Computed values

When Ga3AlN4 (alloy, P63mc) is measured, the band gap is 3.95 eV (film, 106 nm, 300 K, spectroscopic ellipsometry). r²SCAN gives Ga3AlN4 (P-43m) (+1.6% uniaxial strain along [001]) a calculated E_gap of 2.72 eV.

HSE gives Mg₂YAu₂ (I4/mmm) (remark: without LO-TO splitting) a top zone-centre optical mode of 330 cm-1.

HSE predicts that InAlSe₂ (C2/c) has an atomic volume of 28.0 Å³/atom.

When NaSrAs (P-62m) is measured, the volume is 27.04 Å³/atom (diffraction). PET-OMAD-S (machine-learned potential) gives NaSrAs (F4̄3m) an atomic volume of 30.4 Å³/atom.

GGA-PBEsol predicts that SrZn₂PbTeSe₃ (Pm) has a B_0 of 43 GPa.

In experiments on unstrained SnO2 (P42/mnm), the volume is 11.92 Å³/atom (diffraction). rigid-ion Morse (force field) predicts that rutile SnO₂ (P4₂/mnm) (+0.75% (100) biaxial strain) has an atomic volume of 12.1 Å³/atom.

r²SCAN predicts that CsYIn₂BrCl₅ (P1) has a transverse elastic wave velocity in the polycrystal of 0.923 km s⁻¹ and a Debye temperature from elastic constants of 92.50 K.

MACE-MPA-0 (machine-learned potential) predicts that SrGe2 (R-3m) has a single-crystal elastic constant C44 of 28.62 GPa, a Poisson's ratio from the Hill-averaged bulk and shear moduli of 0.247, a polycrystalline longitudinal sound velocity of 4.231 km s⁻¹, a transverse elastic wave velocity in the polycrystal of 2.451 km s⁻¹ and a Debye temperature from elastic constants of 271.0 K.

PET-MAD-S 1.6 (machine-learned potential) predicts that Ti₆PtGa (Pm3̄) has a B_0 of 129 GPa.

r²SCAN gives RbNa₅H₆ (P6̄2m) a calculated E_gap of 2.79 eV.

Experiment gives SrAl2O4 (P21) a refractive index of 1.663 (at 589 nm, greatest principal value). GGA-PBEsol predicts that SrAl₂O₄ (Pnma) has a lowest optical-branch frequency at the BZ center (negative for an imaginary mode) of 103.1 cm-1, an orientationally averaged electronic relative permittivity ε_r,∞ of 3.692 and a polarization-averaged long-wavelength refractive index of 1.921.

r²SCAN predicts that MoAs (P6̄m2) (under uniaxial strain of -3% in the [0001] direction, other dimensions fixed) has a mean distance to the closest neighbouring atom of 2.518 angstrom, a smallest first-neighbour distance of arsenic of 2.518 angstrom and a longest As–X distance (X = first-shell neighbor) of 2.518 angstrom.

r²SCAN gives CoZnSn₂O₆ (R3) an atomic volume of 11.4 Å³/atom.

GGA-PBEsol gives ScZrRuFe (F-43m) (-2.25% biaxial strain in the (001) plane, other dimensions held) a lowest optical-branch frequency at the BZ center (negative for an imaginary mode) of 190.9 cm-1.

In the lab, unstrained ZnS (zincblende, F-43m) shows a band gap of 3.66 eV (300 K). r2SCANh gives zinc-blende ZnS (F4̄3m) (-2% uniaxial strain parallel to [001]) a calculated E_gap of 3.34 eV.

GGA-PBEsol predicts that Ca₃Ga₃Ge₂SbO₁₄ (P321) (remark: without LO-TO splitting) has a top zone-centre optical mode of 800 cm-1.

GGA-PBEsol predicts that In₃Ga₂P₄Sb (R3m) (+1.6% biaxial strain in (0001), no Poisson relaxation) has a lowest optical-branch frequency at the BZ center (negative for an imaginary mode) of 29.45 cm-1.

GGA-PBEsol gives TlSbTeO₆ (P312) (+2% (0001) biaxial strain) a static dielectric constant ε_0 of 11.5.

HSE gives TaCu₅ (P6̄2m) a mean density of states in a window of roughly ±0.2 eV centred on E_F of 0.291 states/eV per atom.

r2SCAN+SOC gives ScTe (P6₃/mmc) (-0.8% (0001) biaxial strain) a mean density of states in a window of roughly ±0.2 eV centred on E_F of 0.595 states/eV per atom, a ΔE vs. the undeformed cell of 0.858 meV atom⁻¹ and a direction-averaged in-plane stress σ_ip (positive for tension) of -0.695 GPa.

r2SCAN+D3(BJ) gives KAuSeS (Pmc2₁) (remark: doubtful: it includes the strain energy of another functional's geometry) a heat of formation of -0.71 eV per atom.

DD-r2SCANH predicts that CaZnSbH (R-3m) has a calculated minimum direct band gap of 2.339 eV.

GGA-PBEsol predicts that Mg₂Hg₂Te₃Se (Fmm2) (remark: doubtful) has an orientationally averaged electronic relative permittivity ε_r,∞ of 9.266 and a polarization-averaged long-wavelength refractive index of 3.044.

GGA-PBEsol predicts that AlTiTa (P4/nmm) has a single-crystal elastic constant C33 of 189.5 GPa, a single-crystal elastic constant C44 of 79.10 GPa, a polarization-averaged intraband plasma energy of 4.580 eV, a ħω_p,ab of 5.426 eV, a bare c-axis plasma frequency ω_p,c of 2.011 eV and a direction-averaged resistivity scaling figure of merit (ρ_0λ) of 9.175 10⁻¹⁶ Ω m².